Calculated properties

- cubic ZnS, +2.4% biaxial strain in the (001) plane, other dimensions held: GGA-PBE electron effective mass 0.16 electron masses; vs experimental value: unstrained ZnS (F-43m): electron mass 0.2 m_e (infrared cyclotron resonance in pulsed fields)
- trigonal YInScN3 (P-3m1), -0.75% biaxial strain in the (0001) plane: GGA-PBE lattice constant a 3.322 Å, lattice constant c 16.25 Å, density 6.216 g/cm³, mean distance to the nearest neighbour 2.336 Å, shortest distance from In to its first shell of neighbours 2.353 Å, longest distance from In to its first shell of neighbours 2.354 Å
- rhombohedral Fe3SO6 (R3): PBE+U largest spin moment on one atom 4.190 μB
- tetragonal InSc2YN4 (P4mm), -0.75% biaxial strain in the (001) plane: GGA-PBEsol (remark: without LO-TO splitting) highest zone-center phonon 601 cm⁻¹